Task: estimate the HSE result for the Y-Ni-Al compound YNi2Al3 (P6/mmm).
Answer: V/N 16 Å^3/atom

Task: estimate the r²SCAN result for Gd3ScO (gadolinium scandium oxide) (Pm-3m) (+2.4% equibiaxial strain in (001)) (remark: not the ground state).
Answer: V/N 25 Å^3/atom

Q: What does vdW-DF-C09 give for MgCd2S3 (magnesium cadmium sulfide) (I-4m2)?
A: The V/N is 24 Å^3/atom.

Task: estimate the PBEsol+D3(BJ) result for hexagonal CdTe.
Answer: V/N 33 Å^3/atom
In experiments on CdTe (F-43m), the volume is 34.01 Å³/atom (diffraction).

Q: What does r²SCAN give for Ti3SnO8 (titanium tin oxide) (Immm)?
A: The V/N is 11 Å^3/atom.

Q: What does PET-MAD-S 1.6 (machine-learned potential) give for InGaScP3 (indium gallium scandium phosphide) (P63mc)?
A: The V/N is 24 Å^3/atom.

Task: estimate the rev-vdW-DF2 result for ordered Cs0.25Li0.75Cl (Cmmm).
Answer: V/N 24 Å^3/atom

Q: What does HSE give for the W-Al compound WAl2 (Cmcm)?
A: The V/N is 15 Å^3/atom.